antimonselite (Sb2Se3), biaxially strained by -1% in the (010) plane
functional: evGW0@r2SCAN
calculated band gap Eg: 1.35 eV
experiment: unstrained Sb2Se3 (Pnma): band gap 1.15 eV

Al2BAs3 (P3m1, #156), uniaxial [0001] strain of -0.5%
functional: DFT (PBEsol)
calculated band gap Eg: 0.39 eV

AlCa2GeP (P2_1/m, #11)
functional: r2SCAN0
calculated band gap Eg: 1.30 eV

PNS (P3_2, #145)
functional: DSH
calculated band gap Eg: 4.20 eV

InB3N4 (P-43m, #215), under 6 GPa pressure
functional: TASK
calculated band gap Eg: 4.51 eV

In2Al2PAs3 (Cm)
functional: N12-SX
calculated band gap Eg: 1.64 eV

MgZnCd2STe3 (Pm)
functional: evGW@r2SCAN
calculated band gap Eg: 1.77 eV

Ni6TaHf (P-6m2, #187)
functional: DFT (r2SCAN)
calculated band gap Eg: 0.00 eV

VRh2Ir (Ama2)
functional: r2SCAN+D3(BJ)-ATM+SOC
calculated band gap Eg: 0.00 eV

ordered Na0.5K0.5H (R3m, #160)
functional: vdW-DF
calculated band gap Eg: 3.09 eV

Ag3AuSe2 (R32)
functional: TPSSh
calculated band gap Eg: 1.47 eV
experiment: Ag3AuSe2 (I4132): band gap 0.9 eV (powder, diffuse reflectance)

GaAl3As4 (R3m)
functional: hybrid DFT (HSE06)
calculated band gap Eg: 2.07 eV
experiment: Ga0.25Al0.75As (alloy, F-43m): band gap 2.0 eV (300 K, indirect, Schottky barrier photoresponse)

MgHgS2 (Pmc21)
functional: DFT (PBEsol)
calculated band gap Eg: 1.19 eV

W3Ta2Ti (Cmm2, #35)
functional: DFT-LDA
calculated band gap Eg: 0.00 eV

TlKTeSe4 (Cm, #8), biaxially strained by +1.6% in the (001) plane
functional: MN12-SX
calculated band gap Eg: 1.55 eV

MgCdSeTe (R3m)
functional: DD-r2SCANH
calculated band gap Eg: 2.38 eV